DFT results

crystal; space group; case; method; result; experiment
GeIrPtSi (100) surface; Pmn2₁; 3.6 Å thick film; optB88-vdW; density of states within about 0.2 eV of the Fermi level 0.474 states/eV per atom; -
Al₂Ga₂InN₆Y; P1; -; DFT-PBEsol; "longitudinal speed of sound in a polycrystal 7.138 km/s; transverse speed of sound in a polycrystal 3.797 km/s; elastic Debye temperature 544.4 K"; -
intermetallic Mo₆AlPt; Pm3̄; neutral antisite Mo on the Pt sublattice, 32 atoms per supercell, pure elements as reference; PET-OMat-S (machine-learned potential); defect formation energy 0.7 eV; -
intermetallic FeNi₂ (110) surface; I4/mmm; 5.3 Å thick film; EAM (force field); surface energy 1.8 J/m²; -
ordered ZnS₀.₅Se₀.₅; P4̄m2; neutral Zn vacancy, 32 atoms/cell; DFT-PBE; "mean outward shift of the defect site's first shell of neighbours -0.074 Å; largest shift of a host atom 0.159 Å"; -
SnSiO4; P-421m; (100) surface, 6.7 Å film; DFT-PBEsol; calculated smallest direct gap 1.915 eV; -
GeSiN2O; Cc; -; DFT-PBE; calculated band gap 3.7 eV; -
ZrTaB4; P6/mmm; -; DFT (r2SCAN); density of states within about 0.4 eV of the Fermi level 0.222 states/eV per atom; -
AlCu; C2/m; (100) surface, 8.6 Å film; DFT (LDA); work function 4.7 eV; -
Ga₂GeO₈Zn₃; Cm; -; SevenNet-0 (machine-learned potential); energy of formation -1.6 eV per atom; -
spinel CoO₄Rh₂; -; -; DFT-PBE; largest spin moment on one atom 2.436 μB; ordered moment 3.11 μB (for Co, at 4 K, by neutron diffraction, on a powder)
Ti2Si3C5; P3m1; -; DFT (r2SCAN); "lattice constant a 3.171 Å; lattice constant c 13.13 Å"; -